First-principles data

Calculations on TaSi2C3 (space group P3m1, #156) (on the lattice of TiSi2C3) with WC yield a calculated band gap Eg of 0.00 eV. With MVS, we obtain for CsHO (space group Cmc21, #36) (on the lattice of FrHO) a calculated band gap Eg of 4.71 eV. With HSE06+D3(BJ), we obtain for HgI (mercurous iodide) (space group Cmme, #67) (remark: without LO-TO splitting) an ω_max(Γ) of 133 cm⁻¹. When HgI (I4/mmm) is measured, the highest zone-centre phonon is 194 cm⁻¹ (Raman and infrared spectroscopy). Calculations on InB4PSb3As (space group P1, #1) with PET-OMAD-S (machine-learned potential) yield a B0 of 98 GPa. Calculations on Ba3CaTa2O9 (space group P-3m1) (+4.5% shear strain between [1-100] and [11-20]) with DFT-r2SCAN yield a lowest q = 0 optical phonon frequency ν_opt (minus sign if imaginary) of 38.09 cm⁻¹, a direction-averaged optical dielectric constant of 4.212 and a long-wavelength index of refraction (isotropic average) of 2.052. With DFT-HSE06, we obtain for LaCu2Al (space group R-3m, #166) a lowest q = 0 optical phonon frequency ν_opt (minus sign if imaginary) of 104.6 cm⁻¹. With optB88-vdW, we obtain for Al6P3As2Sb (space group Pmm2, #25) a calculated min. direct gap of 1.090 eV. With DFT-r2SCAN, we obtain for wurtz-stannite MgCu2SiSe4 (+1.2% uniaxial strain along [010]) a lowest q = 0 optical phonon frequency ν_opt (minus sign if imaginary) of 45.16 cm⁻¹, a direction-averaged optical dielectric constant of 7.042 and a long-wavelength index of refraction (isotropic average) of 2.654. With r²SCAN+rVV10, we obtain for IrCu8 (space group I4/mmm, #139) (+1.5% uniaxial strain along [110]) a V/N of 11.7 Å3/atom. With DFT-PBEsol, we obtain for Sr2CuInO3Te (space group P4/nmm, #129) (remark: without LO-TO splitting) an ω_max(Γ) of 605 cm⁻¹. With PET-OMAD-S+D3(BJ) (machine-learned potential), we obtain for Sr2SI2 (space group R-3m, #166) a B0 of 24 GPa. Calculations on Au2ZrP2 (space group P-3m1, #164) with DFT-PBEsol yield a V/N of 17.8 Å3/atom. With MACE-MPA-0+D3(BJ) (machine-learned potential), we obtain for MgSc2Se4 (space group I-42m) a C44 of 15.34 GPa and an isotropic Poisson ratio (VRH) of 0.340. With vdW-DF-cx, we obtain for MoBr3 (molybdenum tribromide) (space group C2/m, #12) (on the lattice of MoCl3) a magnetic moment per atom of 0.00 Bohr magnetons per atom. With DFT (LDA), we obtain for VSi (space group P213) a DOS near EF (about ±0.2 eV) of 0.511 states/eV per atom. With DFT-HSE06, we obtain for MnCoNi4 (space group Pmm2) (at 20 GPa) a DOS near EF (about ±0.2 eV) of 0.302 states/eV per atom, a spin polarisation in the vicinity of the Fermi level of -33.91 % and a maximum local spin moment of 3.839 μB. With DFT (LDA), we obtain for Zr4AuGaN2 (space group P-6m2, #187) a V/N of 15.6 Å3/atom. Calculations on CaCdOTe (space group P63mc, #186) with MACE-MPA-0+D3(BJ) (machine-learned potential) yield a lowest q = 0 optical phonon frequency ν_opt (minus sign if imaginary) of 38.18 cm⁻¹. Calculations on Na2O (sodium oxide) (space group P42/mnm, #136) with HISS yield a maximum zone-centre phonon frequency ω_max of the modelled cell of 416.9 cm⁻¹. Calculations on ReB2 (rhenium diboride) (space group R-3m, #166) (+0.8% biaxial strain in the (10-10) plane) with DFT-r2SCAN yield a lowest q = 0 optical phonon frequency ν_opt (minus sign if imaginary) of 83.82 cm⁻¹. With DFT-PBEsol, we obtain for PtNi2Co3 (space group P4/mmm) an E_f of 0.03 eV atom⁻¹. With DFT-HSE06, we obtain for Hf3C2N (space group P-3m1, #164) (+5.4% shear strain between [0001] and [1-100]) a DOS near EF (about ±0.2 eV) of 0.128 states/eV per atom, a strain-induced change in total energy of 24.07 meV per atom and a shear stress of 11.74 GPa. With PET-MAD-S 1.6 (machine-learned potential), we obtain for ordered In0.4Ga0.2Al0.4P (space group R3m, #160) a lowest q = 0 optical phonon frequency ν_opt (minus sign if imaginary) of 44.06 cm⁻¹, an average lattice thermal conductivity at 300 K of 31.27 W m-1 K-1, a 300 K lattice thermal conductivity (LTC) transverse to the c axis of 38.28 W m-1 K-1, a lattice thermal conductivity κL along c at 300 K of 17.26 W m-1 K-1 and a directionally averaged lattice thermal conductivity at 300 K without isotope scattering of 31.59 W m-1 K-1. Calculations on ordered Cs0.5K0.5HBr2 (space group I422, #97) with DFT-HSE06 yield an E_f of -1.14 eV atom⁻¹.